- Hf3CN2 (P2/m), S substituting for N (site 2 of 3), 1 in 8: r2SCAN D(E) averaged from about 0.4 eV below to about 0.4 eV above E_F 0.256 states/eV per atom
- GaIn₂Sb₃ (P3m1, No. 156), neutral Ga vacancy, in-plane biaxial strain of +2%, (0001) orientation (pseudocubic {111}), 24-atom simulation cell, elemental phases as reference: PBEsol formation energy E_f 2.05 eV
- In₆SSe₃Te₂ (Cm, No. 8), two-dimensional crystal, layer count 1: revPBE+D3(BJ) (remark: doubtful: it includes the strain energy of another functional's geometry) ΔH_f -0.31 eV per atom
- ordered Hf₀.₇₅Ti₀.₂₅Se₂ (C2/m, No. 12): PET-MAD-S 1.6+D3(BJ) (machine-learned potential) ΔH_f -1.48 eV per atom
- MoPt₂Si₃ (Pmc2₁, No. 26), neutral Pt vacancy (5-fold site), 24-atom cell, μ_i = μ_i(pure element): r2SCAN formation energy E_f 2.63 eV
- eta2-AlCu, Sn replacing Al (next to 6 Al and 6 Cu), 10% Sn doping: PBE D(E) averaged from about 0.4 eV below to about 0.4 eV above E_F 0.234 states/eV per atom
- (100) rutile GeO₂ surface (P4₂/mnm, No. 136), film 8.9 angstroms in thickness: PBE (remark: doubtful: it includes the strain energy of another functional's geometry) surface energy σ 0.80 J/m²
- Au3In2Sb (C2/m), (010) surface, 5.2 Å film: MACE-MPA-0 (machine-learned potential) surface energy σ 0.25 J/m²
- MoN₃W₂ (Cm, No. 8): PBE wavenumber of the lowest-lying optical phonon at the Brillouin zone centre (negative if imaginary) 123.4 cm-1
- (110) Mo₂TaW surface (Fm3̄m, No. 225), film 6.7 angstroms in thickness: PBE D(E) averaged from about 0.2 eV below to about 0.2 eV above E_F 1.037 states/eV per atom
- AuITe (P2₁/c, No. 14): PBEsol calculated E_g^dir 0.964 eV [expt.: optical gap = 0.9 eV (approximate value, spectral reflectance)]
- CdCl2-type Br₂Cd, neutral Br self-interstitial, 36-atom supercell, Br-rich conditions: PBE+D3(BJ) formation energy E_f 1.50 eV
- AlCl₃ (C2/m, No. 12), two-dimensional crystal, 3-layer-thick film: PBE+D3(BJ) cleavage energy 0.19 J/m²
- MnCoNi6 (P4/mmm): PBE D(E) averaged from about 0.4 eV below to about 0.4 eV above E_F 1.193 states/eV per atom, spin polarization near the Fermi level -50.21 %, max. atomic spin moment m_s 3.361 μB
- ordered Ge₀.₁₂₅Si₀.₈₇₅ (P2₁/m, No. 11), Ga replacing Si (site 4 of 7), 1 out of 28: PBEsol calculated largest energy gap near the Fermi level 0.205 eV, calculated gap between the highest occupied and lowest unoccupied levels 0.000 eV
- MoN₂Zr (P6̄m2, No. 187), neutral N vacancy, 36-atom host supercell: PBE (remark: doubtful: the average over energy may be far from the value at the Fermi level itself, and can even change the other way) D(E) averaged from about 0.4 eV below to about 0.4 eV above E_F 0.316 states/eV per atom
- BiSSbTe₂ (Cm, No. 8): PBE+D3(BJ) ΔH_f -0.22 eV per atom
- ordered Hf₀.₇₅Ti₀.₂₅N (I4/mmm, No. 139), neutral Hf vacancy (site 1 of 2), 32-atom host supercell: PBE D(E) averaged from about 0.4 eV below to about 0.4 eV above E_F 0.316 states/eV per atom
- (100) FeMnNiPd surface (Ama2, No. 40), film 4.3 angstroms in thickness: PBE surface energy σ 1.54 J/m²
- rock-salt NZr (Fm3̄m, No. 225): LDA D(E) averaged from about 0.4 eV below to about 0.4 eV above E_F 0.334 states/eV per atom, arithmetic mean of the Voigt and Reuss shear moduli 167.2 GPa, VRH-averaged elastic modulus E 419.1 GPa, C11 628.9 GPa, C12 110.1 GPa, C44 123.7 GPa [expt.: shear modulus = 160 GPa, Young's modulus = 510 GPa (fcc), C11 = 471 GPa (rock salt), C12 = 88 GPa (295 K, neutron scattering), C44 = 138 GPa (295 K, neutron scattering)]
- (100) BiBrO₂Sr surface (Cmcm, No. 63), film 11.7 angstroms in thickness: HSE06 ionization energy 6.93 eV
- LaO₄Sb (Cmc2₁, No. 36): SevenNet-0 (machine-learned potential) arithmetic mean of the Voigt and Reuss shear moduli 60.50 GPa, VRH-averaged elastic modulus E 156.2 GPa, largest normal-mode wavenumber at the simulation cell's Brillouin-zone center 731.9 cm-1, isotropic Poisson ratio (VRH) 0.291, longitudinal sound speed in the polycrystalline material 5.670 km s⁻¹, polycrystalline transverse sound velocity 3.077 km s⁻¹
- orthorhombic NiGe (Pnma), (001) surface, 8.8 Å film: MACE-MPA-0 (machine-learned potential) surface energy σ 1.24 J/m²
- IrSi₄Ti₃ (Pmc2₁, No. 26), neutral Ti vacancy (site 3 of 3), 32-atom host supercell: PBE average nearest-neighbor outward relaxation at the defect site -0.120 angstrom, maximum host-atom displacement Δr_max 0.193 angstrom